{"compound": "FeIr2Be", "space_group": "Fm-3m", "method": "DFT (r2SCAN)", "volume [Å^3/atom]": 12.3}
{"compound": "Mo2Fe3F15", "space_group": "C2/m", "method": "r²SCAN+U", "volume [Å^3/atom]": 17.1}
{"compound": "IrPdZn2S5", "space_group": "P1", "method": "r²SCAN+rVV10", "volume [Å^3/atom]": 18.3}
{"compound": "Cu3NiO5", "space_group": "P-1", "method": "r²SCAN+U", "volume [Å^3/atom]": 10.3}
{"compound": "SnAc6PbRb2Te6", "space_group": "Fm-3m", "method": "r²SCAN+rVV10", "volume [Å^3/atom]": 39.5}
{"compound": "CuSnP", "space_group": "P4/nmm", "method": "r²SCAN+rVV10", "volume [Å^3/atom]": 18.5}
{"compound": "MoW2O7", "space_group": "P1", "method": "DFT (r2SCAN)", "volume [Å^3/atom]": 11.5}
{"compound": "Ba2O(O2)", "space_group": "C2/m", "method": "DFT (r2SCAN)", "volume [Å^3/atom]": 18.6}
{"compound": "Al3MnLi3O7", "space_group": "R-3m", "method": "r²SCAN+U", "volume [Å^3/atom]": 8.6}
{"compound": "Ga7Al4As11", "space_group": "P3m1", "method": "DFT (r2SCAN)", "volume [Å^3/atom]": 22.8}
{"compound": "ordered LaIn0.5Al0.5", "space_group": "Fm-3m", "method": "DFT (r2SCAN)", "volume [Å^3/atom]": 29.4}
{"compound": "CsClO4", "space_group": "P4/n", "experiment": "CsClO4 (F-43m): volume 21.01 Å³/atom (diffraction)", "method": "DFT (r2SCAN)", "volume [Å^3/atom]": 18.2}
{"compound": "ZrAlMnO5", "space_group": "P2_1/c", "method": "r²SCAN+U", "volume [Å^3/atom]": 10.1}
{"compound": "AuMnTiP", "space_group": "P4/mmm", "method": "r²SCAN+rVV10", "volume [Å^3/atom]": 15.8}
{"compound": "NbScO3", "space_group": "Pca2_1", "method": "DFT (r2SCAN)", "volume [Å^3/atom]": 11.4}
{"compound": "PdAc2SiO6", "space_group": "P2_1/c", "method": "DFT (r2SCAN)", "volume [Å^3/atom]": 15.2}